r2SCAN meta-GGA gives Al6P2AsSb3 [P3m1] (+3% biaxial strain in the (11-20) plane) a computed band gap of 0.46 eV.
v2-sregTM gives LiNb3O8 [Cm] (at 8 GPa) a computed band gap of 2.65 eV. As measured, LiNb3O8 (P21/c) at ambient pressure has a band gap of 3.89 eV (powder, optical absorption edge).